DFT results

r2SCAN+rVV10 run on VMoNi14 in Imm2 finished: density of states within about 0.4 eV of the Fermi energy = 1.448 states/eV per atom
DFT-LDA run on Ba3CdO4 in Cmmm finished: compression modulus = 73 GPa
PBEsol+DMFT run on tetragonal Co2 Ga2 Ir1 Mn2 Pd1 in #115, +2.4% biaxial strain parallel to (001), zero out-of-plane strain finished: maximum PM-phase persistent d-shell moment = 3.752 μB, maximum short-time (τ = 0) d-shell moment = 3.881 μB
GGA-PBEsol run on cubic Co1 Ga1 Mn1 Ti1 in #216 finished: atomic volume = 12.1 Å3/atom
PET-OMat-S (machine-learned potential) run on KCrSe2 in R-3m finished: formation energy per atom = -0.83 eV/atom
SevenNet-0 (machine-learned potential) run on NbPt6Zn in P4/mmm (remark: without LO-TO splitting) finished: maximum zone-center phonon frequency (no LO-TO splitting) = 144 1/cm
GGA-PBEsol run on rhombohedral As3 Ga3 In2 Sb2 in #160, -0.75% uniaxial strain parallel to [0001] finished: strain energy E_s = 0.501 meV/atom, uniaxial tensile stress (negative in compression) = -0.735 GPa
MS-PBEl run on trigonal Bi2 O6 Sr1 in #162 finished: atomic volume = 16.8 Å3/atom [lab value: volume = 15.77 Å³/atom (diffraction)]